Within HSE06 hybrid DFT, HfTiGaC in P-3m1 is found to have a calculated band gap of 0.0 eV.

Hf3N4 in C2/m (-1.5% biaxial strain in the (001) plane) was studied in rSCAN, where its calculated band gap equals 1.2 eV. In experiments on unstrained Hf3N4 (cubic (c-Hf3N4), I-43d), the band gap is 1.8 eV.

Within DFT (PBEsol), CuAlSn2O6 in R3 is found to have a calculated band gap of 0.0 eV.

FrKI2 in R-3m (+3% biaxial strain in the (0001) plane) was studied in vdW-DF-cx, where its calculated band gap equals 3.6 eV.

BaMgSi3 in I-4m2 was studied in DFT (PBEsol), where its calculated band gap equals 0.0 eV.

Pb4GeS3Se2 in I4mm was studied in HSE06 hybrid DFT, where its calculated band gap equals 1.0 eV.

Within r2SCAN+SOC, CaZn3Ga in I4mm is found to have a calculated band gap of 0.0 eV.

CsKTl2Pb2 in P4mm was studied in AM05, where its calculated band gap equals 0.0 eV.

HfGe in Pnma was studied in DFT (PBEsol), where its calculated band gap equals 0.0 eV. As measured, HfGe (Pnma) has a band gap of 0 eV (metallic, no gap).

Sc2RhZn in Fm-3m was studied in HSE06 hybrid DFT, where its calculated band gap equals 0.0 eV.

Li3N in Pm-3m was studied in HSE06 hybrid DFT, where its calculated band gap equals 1.7 eV. In experiments on Li3N (hexagonal alpha-Li3N, P6/mmm), the band gap is 2.18 eV (single crystal, optical measurement).

Pb3SnSSe3 in Cm was studied in HSE06 hybrid DFT, where its calculated band gap equals 0.6 eV.

MgHg6Se6Te in R3m was studied in DFT-LDA, where its calculated band gap equals 0.0 eV.

Within HISS, PbO2 in Pnnm (at 3 GPa) (remark: doubtful) is found to have a calculated band gap of 1.3 eV. Experiment gives PbO2 (β, P42/mnm) at ambient pressure an optical gap of 1.7 eV.

Within HSE06 hybrid DFT, L12 AlCu3 in Pm-3m (at 3 GPa) is found to have a calculated band gap of 0.0 eV.

Within r2SCAN meta-GGA, CaAl2S4 in Cccm is found to have a calculated band gap of 4.1 eV. In experiments on CaAl2S4 (Fddd), the band gap is 4.63 eV (single crystal, 300 K, optical energy gap).

Na2YKI5Br in P1 was studied in r2SCAN meta-GGA, where its calculated band gap equals 3.9 eV.

Within HSE06 hybrid DFT, TiRuCoGa in F-43m (at 4 GPa) (remark: doubtful) is found to have a calculated band gap of 0.5 eV.

Within DD-RSH-CAM, KNa2PO3S in Cm (-1% biaxial strain in the (001) plane) is found to have a calculated band gap of 7.5 eV.

ZrSHBr in Cm was studied in DFT-LDA, where its calculated band gap equals 1.9 eV.

Within GW (G₀W₀@PBEsol), Ga2S2Te in Cc (-1.5% uniaxial strain along [100]) is found to have a calculated band gap of 2.8 eV.

Ag2Ga2SSe3 in C2 (+1.6% biaxial strain in the (001) plane) was studied in HSE06 hybrid DFT, where its calculated band gap equals 1.5 eV.

BaCu2Ni in R3m (on the lattice of BaIr2Ni) was studied in HSEsol, where its calculated band gap equals 0.0 eV.

Within AM05, MoPd3 in R-3m (+2.25% shear strain between [1-100] and [11-20]) is found to have a calculated band gap of 0.0 eV.

Within HSE12s, HfZr2BC in C2/c is found to have a calculated band gap of 0.0 eV.

KCdSbCl6 in P312 was studied in HSE06 hybrid DFT, where its calculated band gap equals 4.3 eV.

Within WC, BaC2 in C2/c is found to have a calculated band gap of 2.2 eV.

Within WC, Zr3HfZn4 in P4/mmm is found to have a calculated band gap of 0.0 eV.

Mg2BiAsP2 in P1 was studied in RS-DDH, where its calculated band gap equals 1.2 eV.

Within HLE16, Mg2SiSe4 in I-42m is found to have a calculated band gap of 3.5 eV.

Within HSE06 hybrid DFT, AlGaSb2 in R3m (4 + 4 superlattice) is found to have a calculated band gap of 1.1 eV.

GaSb (-1.5% biaxial strain in the (110) plane) was studied in M05, where its calculated band gap equals 1.6 eV. In experiments on unstrained GaSb (sphalerite, F-43m), the band gap is 0.7 eV.